Simulation summary

crystal  symmetry  system  functional  result  lab value
rhombohedral scandium orthoaluminate  R3c  ε_biax = +3% in the (0001) plane, all other strains zero  DFT (PBE)  mh* (harmonic average over directions) 0.996 m0; strain energy 26.84 meV per atom; average of the two in-plane principal stresses (tension taken as positive) 13.81 GPa  -
trigonal PbSi₃C₄  P3m1  -  PET-OMat-S+D3(BJ) (machine-learned potential)  G_Hill 123.5 GPa; Young's modulus E in the Hill approximation 298.2 GPa; elastic tensor component C11 345.6 GPa; elastic tensor component C12 82.10 GPa; elastic tensor component C13 62.58 GPa; elastic tensor component C33 425.5 GPa  -
zircon-type lutetium(III) phosphate  -  under an applied pressure of 10 GPa  PET-OMAD-S (machine-learned potential)  average volume per atom 10.9 A^3/atom  LuPO4 (I41/amd) at ambient pressure: volume = 11.45 Å³/atom (diffraction)
trigonal ReSnSe₄  P3m1  under an applied pressure of 1.5 GPa  rev-vdW-DF2  average volume per atom 22.6 A^3/atom  -